SevenNet-0+D3(BJ) (machine-learned potential) run on Cd₄ZnHgS₆ (cadmium zinc mercury sulfide) (P1) finished: V/N = 24.4 Å³/atom
DFT (r2SCAN) run on SrCaMgAl₇ intermetallic (P4̄m2) finished: V/N = 22.2 Å³/atom
r2SCAN+D3(BJ) run on CAuClSe (Cmcm), under biaxial strain of -0.5% in the (010) plane finished: V/N = 26.1 Å³/atom
rev-vdW-DF2 run on Na₂PdBr₆ (sodium palladium bromide) (R3̄) finished: V/N = 27.3 Å³/atom
rev-vdW-DF2 run on K2TiN2 (P-3m1), +1.2% biaxial strain in the (0001) plane finished: V/N = 18.6 Å³/atom
DFT (PBEsol) run on Ru₃Ge (ruthenium germanide) (Fm3̄m) finished: V/N = 13.7 Å³/atom
DFT (PBEsol) run on Ta₅Bi intermetallic (Cmmm) finished: V/N = 18.6 Å³/atom
vdW-DF3-opt1 run on Cs₂NaAsF₆ (Fm3̄m) finished: V/N = 17.2 Å³/atom
DFT (r2SCAN) run on Nb₂TaMo₆ intermetallic (C2/m) finished: V/N = 16.4 Å³/atom
hybrid DFT (HSE06) run on ReCo3 (P63/mmc) (remark: doubtful) finished: V/N = 12.2 Å³/atom
SCAN+rVV10 run on TiAuTl₂ intermetallic (P4/mmm) finished: V/N = 19.8 Å³/atom
MACE-MPA-0 (machine-learned potential) run on CaPdS2O (Cmcm) finished: V/N = 17.7 Å³/atom
DFT (r2SCAN) run on germanium dioxide (GeO₂) (P2₁) finished: V/N = 16.3 Å³/atom; vs expt.: GeO2 (P42/mnm): volume = 9.26 Å³/atom (diffraction)
DFT (r2SCAN) run on Sc4Bi3Te (Cmmm) finished: V/N = 26.8 Å³/atom
SOGGA run on Ba₂Ca₂Zn₂AsPBi₂ (Cm) finished: V/N = 28.1 Å³/atom
DFT (r2SCAN) run on C40 vanadium disilicide, uniaxially strained by +1% along [0001] finished: V/N = 12.6 Å³/atom; vs expt.: unstrained VSi2 (P6422): volume = 12.82 Å³/atom (diffraction)
PET-OMat-S (machine-learned potential) run on ZrCo₆Ge₆ (zirconium cobalt germanide) (P6/mmm) finished: V/N = 13.3 Å³/atom; vs expt.: volume = 13.32 Å³/atom (diffraction)
HSE12s run on EuMg₅ intermetallic (F4̄3m) finished: V/N = 27.3 Å³/atom; vs expt.: EuMg5 (P63/mmc): volume = 28.07 Å³/atom (diffraction)
CHGNet 0.3.0 (machine-learned potential) run on layered perovskite Sr₂MoO₄, uniaxially strained by -1% along [001] finished: V/N = 14.9 Å³/atom
DFT (PBEsol) run on K2ZrCl4Br2 (I4/m) finished: V/N = 29.3 Å³/atom
vdW-DF3-opt2 run on Ruddlesden-Popper Sr2HfO4 (I4/mmm) finished: V/N = 15.2 Å³/atom
EAM (force field) run on Fe₂Co₃PdNi₂ intermetallic (Cmmm) finished: V/N = 11.8 Å³/atom
DFT (PBEsol) run on Ca₂AuO₂I (R3̄m) finished: V/N = 20.9 Å³/atom
hybrid DFT (HSE06) run on Ca₂CdAsBi (Cmc2₁) finished: V/N = 28.2 Å³/atom
DFT (PBEsol) run on MgZnAsH (R-3m) finished: V/N = 15.2 Å³/atom
HSE12 run on TaMnPd₆ intermetallic (P4/mmm), external pressure of 10 GPa finished: V/N = 14.4 Å³/atom
DFT (r2SCAN) run on Ti₃Sn intermetallic (Pm3̄m), under biaxial strain of +2.4% in the (110) plane finished: V/N = 18.5 Å³/atom
DFT (PBEsol) run on MgZr₂Mo intermetallic (P4/mmm), uniaxially strained by +1.5% along [001] finished: V/N = 20.1 Å³/atom
rev-vdW-DF2 run on V₂CAs₂ (R3̄m), under biaxial strain of -1.5% in the (0001) plane finished: V/N = 14.5 Å³/atom
DFT (PBEsol) run on NaMoIn₂F₆ (sodium molybdenum indium fluoride) (Fm3̄m) finished: V/N = 15.7 Å³/atom
DFT (PBEsol) run on Na4GaCl5 (C2/m) finished: V/N = 22.8 Å³/atom
DFT (r2SCAN) run on NaTbTe2 (R-3m) finished: V/N = 31.9 Å³/atom